1. CuAu-ordered CuInS$_{2}$ [P$\bar{4}$m2], -2% uniaxial strain along [100]: DFT (PBEsol) volume 21 Å³/atom; vs measured: unstrained CuInS2 (I-42d): volume = 21.22 Å³/atom (diffraction)
2. ordered Ta$_{0.5}$Nb$_{0.5}$Co$_{2}$ [P$\bar{3}$m1], +2% biaxial strain in the (0001) plane: DFT (PBE) strain normal to the (0001) plane -1.460 %
3. NiSBr, ultrathin sheet: PW91 density of states within about 0.2 eV of the Fermi level 0.630 states/eV per atom
4. YAgGe [P$\bar{6}$2m]: DFT (PBE) (remark: doubtful: the k-mesh, or the interpolation on it, may be too coarse) density of states within about 0.2 eV of the Fermi level 0.142 states/eV per atom
5. Hg2ZnTe3 [Imm2], +1% uniaxial strain along [010]: CHGNet 0.3.0 (machine-learned potential) (remark: doubtful: it relaxed to a cell whose proportions differ from the given one's by over 8%) energy relative to the unstrained cell 0.024 meV/atom, uniaxial stress, positive in tension 0.024 GPa
6. TaMoS$_{2}$Se$_{2}$ [P$\bar{6}$m2], +2.4% biaxial strain in the (0001) plane: PBE+D3(BJ) volume 20 Å³/atom
7. GeSi2N4 [P21/m], -0.5% uniaxial strain along [001]: GFN1-xTB (tight binding) hole mass (harmonic mean over directions) 2.043 m_e, energy relative to the unstrained cell 0.195 meV/atom, uniaxial stress, positive in tension -1.049 GPa
8. Sc$_{2}$TiSiO$_{7}$ [Cm]: DFT (PBE) calculated band gap 4.0 eV
9. ordered WS$_{1.5}$Se$_{0.5}$ [Imm2]: GFN1-xTB (tight binding) (remark: doubtful: it relaxed to a cell whose proportions differ from the given one's by over 8%) calculated smallest direct gap 1.655 eV
10. MgGeTi2O6 [R3]: MACE-MPA-0 (machine-learned potential) volume 11 Å³/atom
11. ZnMnO$_{2}$ [C2/m]: DFT (PBE) net magnetic moment 0.0 μB/atom
12. nitratine (NaNO$_{3}$), -3% biaxial strain in the (0001) plane: PET-MAD-S 1.6 (machine-learned potential) volume 12 Å³/atom; vs measured: unstrained NaNO3 (R-3c): volume = 12.48 Å³/atom (293 K, diffraction)
13. ordered Zr$_{0.25}$Ti$_{0.75}$O$_{2}$ [Cm], +0.8% biaxial strain in the (100) plane: rigid-ion Morse (force field) energy relative to the unstrained cell 1.285 meV/atom, mean in-plane stress, positive in tension 1.985 GPa
14. Pb$_{3}$Sn$_{2}$S$_{4}$Se [Cm]: MACE-MPA-0 (machine-learned potential) volume 27 Å³/atom
15. NaAs [P4/mmm]: DFT (PBEsol) density of states within about 0.2 eV of the Fermi level 0.286 states/eV per atom, mean Fermi velocity 11.60 10⁵ m/s, energy relative to the P212121 structure 115.9 meV/atom
16. ordered Mo$_{0.75}$W$_{0.25}$S$_{2}$ [Imm2], +0.75% uniaxial strain along [001]: PBE+D3(BJ) lattice constant a 3.145 Å, lattice constant b 24.14 Å, lattice constant c 5.497 Å, density 5.795 g/cm³, mean distance to the nearest neighbour 2.401 Å, shortest distance from S to its first shell of neighbours 2.399 Å
17. Sr$_{2}$InVO$_{6}$ [P4/mmm]: AM05 calculated band gap 0.0 eV
18. ordered W$_{0.5}$Mo$_{0.5}$O$_{3}$ [P4mm]: GLLB-SC calculated smallest direct gap 1.498 eV
19. TiWS3Se [P3m1]: GFN1-xTB (tight binding) volume 17 Å³/atom
20. GdYGe$_{2}$ [Amm2]: DFT (PBEsol) lattice constant a 3.920 Å, lattice constant b 4.274 Å, lattice constant c 10.66 Å, density 7.277 g/cm³, mean distance to the nearest neighbour 2.803 Å, shortest distance from Gd to its first shell of neighbours 2.954 Å
21. B$_{4}$Al$_{2}$N$_{5}$P [P3m1]: DFT (r2SCAN) volume 9 Å³/atom
22. TaPtTe4 [P2/m]: rVV10 calculated band gap 0.0 eV
23. CrAl$_{2}$F$_{9}$ [P$\bar{3}$m1]: PBE+U largest spin moment on one atom 2.880 μB
24. Ni3CuAl4 [P4/mmm], +1.5% uniaxial strain along [001]: DFT (PBEsol) mean transverse strain -0.517 %
25. Pb2CGe [P3m1]: DFT (LDA) (remark: doubtful) density of states within about 0.2 eV of the Fermi level 0.335 states/eV per atom, mean Fermi velocity 4.438 10⁵ m/s
26. Zn4GeSi3P8 [P-4]: DFT (LDA) density 3.717 g/cm³, mean distance to the nearest neighbour 2.271 Å, lattice constant a 5.334 Å, lattice constant c 10.46 Å, mean distance from the P site to its first shell of neighbours 2.284 Å
27. InBi [Pmmn]: DFT (LDA) (remark: doubtful) energy relative to the F-43m structure -52.25 meV/atom
28. PtCoB2 [Pmn21]: rSCAN (remark: doubtful: it includes the strain energy of another functional's geometry) formation energy -0.1 eV/atom
29. Hg$_{4}$S$_{2}$SeTe [P3m1]: MACE-MPA-0 (machine-learned potential) elastic constant C44 11.79 GPa, Poisson's ratio (Hill average) 0.352, longitudinal speed of sound in a polycrystal 2.823 km/s, transverse speed of sound in a polycrystal 1.350 km/s, elastic Debye temperature 144.5 K
30. K$_{2}$HgF$_{4}$ [I4/mmm]: DFT (PBEsol) formation energy -2.2 eV/atom
31. cubic K$_{3}$Sb, at 2 GPa: DFT (r2SCAN) (remark: without LO-TO splitting) highest zone-center phonon frequency 133 cm-1
32. Sc3C2Cl [P-3m1]: DFT (PBE) volume 15 Å³/atom